With HSE06, we obtain for Sr2MnSnO6 (I4/m) (+1.2% isotropic strain within the (001) plane) a calculated band gap of 1.84 eV.
Calculations on La3Y3In2GaGe3 (C2) with MACE-MPA-0 (machine-learned potential) yield a bulk modulus of 57 GPa.
Calculations on NaZnP (P-6m2) with PBEsol yield a bulk modulus of 46 GPa.
With PBEsol, we obtain for ZrFeRhGa (F-43m) (+0.75% biaxial strain in the (001) plane) a lowest optical phonon at the zone centre (negative if imaginary) of 186.7 cm⁻¹.
Calculations on Sr3PbSe4 (P4/mmm) (+1% biaxial (001) strain at constant perpendicular cell length) with r2SCAN+rVV10 yield a calculated band gap of 1.62 eV.
Calculations on Ta5Ru (C2/m) (uniaxial strain ε = +3% along [010]) with r²SCAN yield a calculated band gap of 0.00 eV.
Calculations on Mg2Y3Sc (P4/mmm) (uniaxial strain ε = -3% along [100]) with r²SCAN yield a lattice constant c of 12.58 Å, a density of 3.553 g/cm³, a mean distance to the nearest neighbour of 3.321 Å, a shortest distance from Y to its first shell of neighbours of 3.307 Å, a longest distance from Y to its first shell of neighbours of 4.310 Å and a mean transverse strain of 1.182 %.
Calculations on Ni6Cu2C (Fm-3m) with PBEsol yield a bulk modulus of 222 GPa.
Calculations on Cu3AsSe4 (P-43m) with PBEsol yield a density of states within about 0.4 eV of the Fermi level of 0.462 states/eV per atom, a shear modulus (Hill average) of 20.80 GPa, a Young's modulus (Hill average) of 57.00 GPa, an elastic constant C11 of 92.04 GPa, an elastic constant C12 of 63.62 GPa and an elastic constant C44 of 26.86 GPa. Experimentally, Cu3AsSe4 (I-42m) has a shear modulus of 25.2 GPa (298 K, ultrasound) and a Young's modulus of 70 GPa (298 K).
Calculations on Sb2Se2Te (R-3m) (under 3 GPa) with HSE06+D3(BJ) yield a calculated smallest direct gap of 0.464 eV.
With HSE06, we obtain for LiBSiO4 (I-4) a volume of 9.5 Å³/atom. Measurements on it find a volume of 9.29 Å³/atom (diffraction).
Calculations on MgScY (I4mm) with HSE06 yield a calculated band gap of 0.00 eV.
With LDA, we obtain for D03 Cu3Al (under uniaxial strain of +2% in the [001] direction, other dimensions fixed) a density of states within about 0.2 eV of the Fermi level of 0.258 states/eV per atom, a mean Fermi velocity of 12.14 10⁵ m/s, an energy relative to the unstrained cell of 2.813 meV/atom and a uniaxial stress, positive in tension of 3.410 GPa.
With r²SCAN, we obtain for VGeP (I4mm) a lowest optical phonon at the zone centre (negative if imaginary) of 177.4 cm⁻¹.
Calculations on In2MnZnF6 (Fm-3m) with rev-vdW-DF2 yield a largest spin moment on one atom of 4.522 μB.
With PET-OMAD-S+D3(BJ) (machine-learned potential), we obtain for Cd3STe2 (Imm2) (-1% isotropic strain within the (001) plane) a volume of 29.5 Å³/atom.
Calculations on TaCu6Al (P4/mmm) with PBEsol yield a density of 9.700 g/cm³, a mean distance to the nearest neighbour of 2.546 Å, a lattice constant a of 3.877 Å, a lattice constant c of 6.712 Å and a mean distance from the Cu site to its 12 nearest neighbours of 2.623 Å.
Calculations on CaOs2As2 (I4/mmm) with WC yield a density of states within about 0.2 eV of the Fermi level of 0.329 states/eV per atom.
Calculations on LaZrAs2 (R-3m) with r²SCAN yield a calculated band gap of 0.00 eV.
With PBEsol, we obtain for MgAgP (P4/nmm) a formation energy of -0.31 eV/atom.
Calculations on Pd2Te2IBr3 (Pm) with r2SCAN+rVV10 yield a volume of 27.5 Å³/atom.
Calculations on Ge9Sn5 (R3m) with r2SCAN+rVV10 yield a density of states within about 0.4 eV of the Fermi level of 0.054 states/eV per atom.
With r2SCAN+SOC, we obtain for Lu4Te3SeS3 (C2) a volume of 26.7 Å³/atom.
With PBEsol, we obtain for SrNiCu2 (R3m) an elastic constant C13 of 20.53 GPa, an elastic constant C33 of 107.0 GPa, an elastic constant C44 of 13.02 GPa, a Drude plasma energy (mean over directions) of 4.898 eV, a Drude plasma energy (in the basal plane) of 5.413 eV and a Drude plasma energy (along c) of 3.655 eV.
Calculations on CsInC2S6 (R-3) with r²SCAN yield a hole mass (harmonic mean over directions) of 1.471 m_e.
With PBEsol, we obtain for Pd7Zn (Fm-3m) a calculated band gap of 0.00 eV.
Calculations on W3Rh2Pt (P4/mmm) with SevenNet-0 (machine-learned potential) yield a bulk modulus of 366 GPa.
With r²SCAN, we obtain for TaNiCuAl (F-43m) a volume of 13.4 Å³/atom.
With HSE06, we obtain for GaAlN2 (Pmn21) (-3% isotropic strain within the (001) plane) a calculated band gap of 4.41 eV.
Calculations on Cs2ThSnS4 (P2/m) with DSH yield a calculated smallest direct gap of 2.663 eV.
Calculations on BeAg2SnS4 (I-42m) with PBEsol yield a bulk modulus of 70 GPa.
Calculations on Ca2ScO3Cl (P4/nmm) (with the lattice vectors of Sr2ScO3Cl) with PBEsol (remark: without LO-TO splitting) yield a highest zone-center phonon frequency of 687 cm-1.